[PBE+D3(BJ)] TiS2 (space group P-3m1), on the lattice of ZrS2: lowest optical phonon frequency at Γ (imaginary shown as negative) = -40.12 cm-1
[DFT (r2SCAN)] PbCaHf2O6 (space group I-42m): density = 8.749 g/cc, avg. NN distance rNN = 2.165 angstrom, cell length a = 5.673 angstrom, c = 8.259 angstrom, average distance from the Pb site to its 8 nearest neighbors = 2.744 angstrom
[DFT (PBE)] ZnIn2Se4 (zinc indium selenide) (space group Fd-3m), on the lattice of ZnIn2S4: calculated lowest direct bandgap = 1.197 eV; vs lab value: unstrained ZnIn2Se4 (alloy, I-42m): smallest direct gap = 1.82 eV
[SevenNet-l3i5 (machine-learned potential)] TaV2C3 (space group P-6m2): lowest optical phonon frequency at Γ (imaginary shown as negative) = 67.82 cm-1